First-principles data

With HSE06, we obtain for IrSbTe in P213 a calculated lowest direct bandgap of 1.60 eV and a bandgap calculated with spin–orbit coupling (SOC) of 1.19 eV.

Calculations on rock salt calcium selenide with HSE06 yield a calculated lowest direct bandgap of 4.01 eV. In experiments on it, the smallest direct gap is 4.9 eV.

With HSE06, we obtain for BWO (Bi2WO6) in P321, no. 150 a calculated lowest direct bandgap of 3.09 eV and a bandgap calculated with spin–orbit coupling (SOC) of 2.58 eV.

Calculations on N7 Si4 Ta1 in P6_3mc, no. 186 with HSE06 yield a calculated lowest direct bandgap of 3.00 eV, a bandgap calculated with spin–orbit coupling (SOC) of 2.94 eV, a density of 4.81 g/cc and an energy relative to the most stable decomposition products of 168 meV atom⁻¹.

Calculations on Cd1 F4 I2 Si1 in I-4, no. 82 with HSE06 yield a calculated lowest direct bandgap of 3.75 eV and a bandgap calculated with spin–orbit coupling (SOC) of 3.41 eV.

Calculations on Ba8 Hf3 O24 Ta4 in P-3m1, no. 164 with HSE06 yield a calculated lowest direct bandgap of 4.86 eV.

With HSE06, we obtain for Cl2 O3 Si2 in R-3, no. 148 a calculated lowest direct bandgap of 7.53 eV.

With r2SCAN+U, we obtain for CaMnO2 in R-3m a calculated lowest direct bandgap of 3.32 eV.

With HSE06, we obtain for Gd3 In1 S6 in Pnnm, no. 58 a calculated lowest direct bandgap of 1.83 eV.

With HSE06, we obtain for Br6 Ca2 Sn1 in R-3m, no. 166 a calculated lowest direct bandgap of 3.25 eV.

With PBE0, we obtain for Al1 O14 P4 V1 in P2_1, no. 4 a calculated lowest direct bandgap of 3.06 eV, a density of 2.89 g/cc and an energy relative to the most stable decomposition products of 43 meV atom⁻¹.

Calculations on copper(I) aluminate (CuAlO2) in I-4m2, no. 119 with HSE06 yield a calculated lowest direct bandgap of 4.48 eV, a density of 4.03 g/cc and an energy relative to the most stable decomposition products of 124 meV atom⁻¹. In the lab, CuAlO2 (rhombohedral, R-3m) shows a density of 5.104 g/cm³ (X-ray).

Calculations on O6 Si1 Zr2 in I4_1/a, no. 88 with HSE06 yield a calculated lowest direct bandgap of 5.70 eV and a bandgap calculated with spin–orbit coupling (SOC) of 5.62 eV.

Calculations on F6 Rb1 V1 in R-3, no. 148 with HSE06 yield a calculated lowest direct bandgap of 5.18 eV.

With HSE06, we obtain for Ca1 Cd1 O8 W2 in I-4, no. 82 a calculated lowest direct bandgap of 4.75 eV and a bandgap calculated with spin–orbit coupling (SOC) of 4.66 eV.

With HSE06, we obtain for K3Cu2GeP3 in Cmcm a calculated lowest direct bandgap of 0.36 eV and a bandgap calculated with spin–orbit coupling (SOC) of 0.33 eV.